Computed values

| formula | symmetry | lab value | method | atomic volume [Å³ per atom] |
|---|---|---|---|---|
| monoclinic Li$_2$CrO$_3$ | C2/m | - | r2SCAN+U | 8.4 |
| tetragonal RbPtTl | P4/nmm | - | r²SCAN | 36.0 |
| rhombohedral MgTiCl$_6$ | R3 | - | r2SCAN+rVV10 | 23.6 |
| antifluorite rubidium oxide | - | volume = 25.52 Å³/atom (diffraction) | rev-vdW-DF2 | 25.7 |
| hexagonal AgS | P6$_3$/mmc | - | r²SCAN | 22.1 |
| tetragonal SrGeN | P4/nmm | - | r²SCAN | 18.6 |
| orthorhombic LiSn$_2$As$_3$O$_{12}$ | Cmm2 | - | r2SCAN+rVV10 | 10.1 |
| Na2Nb2O5F2 | I41md | - | r²SCAN | 13.1 |
| KAu3S2 | P-3m1 | - | HSE06 | 29.6 |
| trigonal K$_2$IrC$_2$ | P-3m1 | - | r2SCAN+rVV10 | 23.9 |
| Li2SiO3 | Cmc21 | volume = 9.83 Å³/atom (298 K, diffraction) | r²SCAN | 9.8 |
| Tl₄ZnB₄O₉ | C2 | - | r²SCAN | 15.6 |
| tetragonal ZnBe$_2$I$_4$Br$_2$ | I-42d | - | r2SCAN+rVV10 | 31.0 |
| tetragonal Na$_2$TlTaSe$_4$ | I-42m | - | r2SCAN+rVV10 | 27.1 |
| Nb2NO6F | Cm | - | r²SCAN | 12.8 |
| RhIr2 | I4/mmm | - | PBE | 14.3 |